Simulation summary

Calculations on stannite Cu2ZnGeSe4 (space group I-42m) (+1.8% shear strain between [001] and [100]) with DFT-PBEsol (remark: without LO-TO splitting) yield a highest zone-center phonon of 260 cm-1.
With DFT-r2SCAN, we obtain for monoclinic RuGe2 (space group C2/m) (+1% [100] uniaxial strain) (remark: without LO-TO splitting) a highest zone-center phonon of 325 cm-1.
With AM05, we obtain for K2NaNbO8 (space group I-42m) (remark: without LO-TO splitting) a highest zone-center phonon of 889 cm-1.
Calculations on orthorhombic ScSn (space group Cmcm) with PET-OMAD-S (machine-learned potential) (remark: without LO-TO splitting) yield a highest zone-center phonon of 234 cm-1.
With MACE-MPA-0 (machine-learned potential), we obtain for hexagonal Hf2TiMnAl3 (space group P6mm) (remark: without LO-TO splitting) a highest zone-center phonon of 385 cm-1.
Calculations on cubic MgZrIrAl (space group F-43m) with DFT-HSE06 (remark: without LO-TO splitting) yield a highest zone-center phonon of 341 cm-1.
Calculations on wurtzite SiGe (under an applied pressure of 2 GPa) with Tersoff (force field) (remark: without LO-TO splitting) yield a highest zone-center phonon of 459 cm-1. Experimentally, Si0.5Ge0.5 (diamond-type random alloy, Fd-3m) has a highest zone-centre phonon of 490 cm⁻¹ (film, 300 K, Raman scattering).
Calculations on Ga2Al3As3Sb2 (space group Imm2) (+1.5% biaxial strain in the (001) plane) with DFT-r2SCAN (remark: without LO-TO splitting) yield a highest zone-center phonon of 360 cm-1.